Within GFN1-xTB (tight binding), rock salt lead monotelluride is found to have a longitudinal sound speed in the polycrystalline material of 4.198 km/s, a transverse elastic wave velocity in the polycrystal of 2.320 km/s and a θD^el of 247.2 K. Experiment gives PbTe (Fm-3m) a longitudinal speed of sound of 2900 m/s (NaCl type), a transverse speed of sound of 1610 m/s (300 K, ultrasonic pulse-echo) and a Debye temperature of 176.7 K (rock salt, 0 K, from elastic constants, ultrasonic wave velocity).
Ta3AlC in #221 was studied in PET-OMAD-S (machine-learned potential), where its longitudinal sound speed in the polycrystalline material equals 4.766 km/s, its transverse elastic wave velocity in the polycrystal equals 2.133 km/s and its θD^el equals 289.0 K.
Within PET-OMAD-S (machine-learned potential), cubic Laves phase SrPd2 is found to have a longitudinal sound speed in the polycrystalline material of 4.021 km/s, a transverse elastic wave velocity in the polycrystal of 2.035 km/s and a θD^el of 251.9 K.
antifluorite dilithium sulfide was studied in DFT (PBEsol), where its longitudinal sound speed in the polycrystalline material equals 7.202 km/s, its transverse elastic wave velocity in the polycrystal equals 4.467 km/s and its θD^el equals 593.7 K.
CsCl-type caesium bromide in #221 (under 2 GPa) was studied in PET-OMAD-S (machine-learned potential), where its longitudinal sound speed in the polycrystalline material equals 2.916 km/s, its transverse elastic wave velocity in the polycrystal equals 1.633 km/s and its θD^el equals 166.3 K. Experimentally, CsBr (CsCl type, Pm-3m) at ambient pressure has a longitudinal speed of sound of 2.491 km/s (single crystal, 286 K, Hill average of single-crystal constants, ultrasonic pulse) and a transverse speed of sound of 1.413 km/s (single crystal, 286 K, Hill average of single-crystal constants, ultrasonic pulse). Experimentally, CsBr (Pm-3m) at ambient pressure has a Debye temperature of 148 K.
ordered ZnS0.5Te0.5 in #115 (+2.4% (001) biaxial strain) was studied in DFT (PBEsol), where its longitudinal sound speed in the polycrystalline material equals 4.284 km/s, its transverse elastic wave velocity in the polycrystal equals 2.314 km/s and its θD^el equals 267.5 K.
Within DFT (PBEsol), stishovite (silicon(IV) oxide) (+2% strain applied along the [100] axis) is found to have a longitudinal sound speed in the polycrystalline material of 11.49 km/s, a transverse elastic wave velocity in the polycrystal of 7.048 km/s and a θD^el of 1164 K. When unstrained SiO2 (stishovite, P42/mnm) is measured, the longitudinal speed of sound is 11.92 km/s (300 K), the transverse speed of sound is 7.36 km/s (298 K, isotropic average from elastic moduli) and the Debye temperature is 1152 K (298 K).
GaBP2 in #160 (under +1.8% shear between [0001] and [1-100]) was studied in DFT (PBEsol), where its longitudinal sound speed in the polycrystalline material equals 7.605 km/s, its transverse elastic wave velocity in the polycrystal equals 4.609 km/s and its θD^el equals 606.8 K.
AgCuAl in #216 was studied in PET-OMat-S (machine-learned potential), where its longitudinal sound speed in the polycrystalline material equals 3.838 km/s, its transverse elastic wave velocity in the polycrystal equals 0.947 km/s and its θD^el equals 124.6 K.
Within DFT (PBEsol), zinc telluride (ZnTe) (+0.5% (001) biaxial strain) is found to have a longitudinal sound speed in the polycrystalline material of 3.811 km/s, a transverse elastic wave velocity in the polycrystal of 2.053 km/s and a θD^el of 224.7 K. Measurements on unstrained ZnTe (F-43m) find a longitudinal speed of sound of 3.8 km/s (298 K) and a Debye temperature of 230 K (calorimetric, low-temperature heat capacity).
oldhamite (calcium monosulfide) (under 1 GPa) was studied in PET-OMAD-S (machine-learned potential), where its longitudinal sound speed in the polycrystalline material equals 6.547 km/s, its transverse elastic wave velocity in the polycrystal equals 3.875 km/s and its θD^el equals 456.1 K.
Within DFT (PBEsol), LuScP2O8 in #119 is found to have a longitudinal sound speed in the polycrystalline material of 7.126 km/s, a transverse elastic wave velocity in the polycrystal of 3.856 km/s and a θD^el of 576.6 K.
Within PET-MAD-S 1.6 (machine-learned potential), B2 SiOs is found to have a longitudinal sound speed in the polycrystalline material of 5.562 km/s, a transverse elastic wave velocity in the polycrystal of 3.120 km/s and a θD^el of 444.4 K.
Within DFT-LDA, L12 Pd3Sn in Pm-3m is found to have a longitudinal sound speed in the polycrystalline material of 4.932 km/s, a transverse elastic wave velocity in the polycrystal of 2.433 km/s and a θD^el of 327.8 K.
Within DFT-LDA, zinc-blende CdTe in F-43m is found to have a longitudinal sound speed in the polycrystalline material of 3.314 km/s, a transverse elastic wave velocity in the polycrystal of 1.582 km/s and a θD^el of 164.9 K. As measured, it has a longitudinal speed of sound of 3.35 km/s (zincblende), a transverse speed of sound of 1.7 km/s (zincblende, 300 K) and a Debye temperature of 164 K (from elastic constants).
cubic Ca3PCl3 was studied in PET-MAD-S 1.6 (machine-learned potential), where its longitudinal sound speed in the polycrystalline material equals 5.889 km/s, its transverse elastic wave velocity in the polycrystal equals 3.557 km/s and its θD^el equals 393.9 K.